DFT results

[GW (G₀W₀@HSE06)] Cl in Cmce, at 1.5 GPa: calculated minimum vertical band gap = 6.434 eV
[TM] BaSrLaTaO₆ in #8: calculated minimum vertical band gap = 3.904 eV
[DD-r²SCANH] MgB2GeO6 in R-3: calculated minimum vertical band gap = 8.579 eV
[PBEsol0] Sr2UZnO6 in Fm-3m: calculated minimum vertical band gap = 4.365 eV
[DD-RSH-CAM] 2H-SiC in #186, starting prototype: wurtzite: calculated minimum vertical band gap = 5.260 eV; vs observed: SiC (cubic, F-43m): smallest direct gap 6.0 eV (300 K)
[r²SCAN] Rb₄TaNb₃N₈ in #81: calculated minimum vertical band gap = 2.477 eV
[GW (G₀W₀@r²SCAN)] C₁₀H₁₆N₂O₈Pd in #1, pressurized to 1.5 GPa: calculated minimum vertical band gap = 5.450 eV
[HSE06+D3] CBrAs in #160: calculated minimum vertical band gap = 4.120 eV, hole effective mass (harmonic mean over directions) = 1.333 m₀
[HSE06] InS in #58: calculated minimum vertical band gap = 2.472 eV, optical transition energy (median) = 5.061 eV; vs observed: smallest direct gap 2.45 eV (single crystal, 290 K, electroreflectance)
[r²SCAN] Pb₃F₄Br₂ in #164: calculated minimum vertical band gap = 3.862 eV
[B3LYP] Cs₂GeCl₃Br in #107, constrained to the Cs₂SnCl₃Br lattice: calculated minimum vertical band gap = 3.151 eV
[HSE06] Ca₂BiNbO₆ in #12, -3% [010] uniaxial strain: calculated minimum vertical band gap = 3.115 eV, hole effective mass (harmonic mean over directions) = 0.524 m₀, E_strained − E_unstrained = 6.818 meV atom⁻¹, stress along the uniaxial loading direction (positive for tension) = -5.012 GPa
[LDA+U] C₁₀H₈I₂N₂Ni in #15: calculated minimum vertical band gap = 1.353 eV
[r²SCAN] CdHfF₆ in #148: calculated minimum vertical band gap = 6.968 eV
[HSE06+D3(BJ)] Ti₃PtS₈ in #166, pressurized to 3 GPa: calculated minimum vertical band gap = 0.588 eV
[B1WC] TlH₂N in #11, +1.5% (001) biaxial strain (remark: doubtful: a label or description may not fit the structure that was computed): calculated minimum vertical band gap = 1.871 eV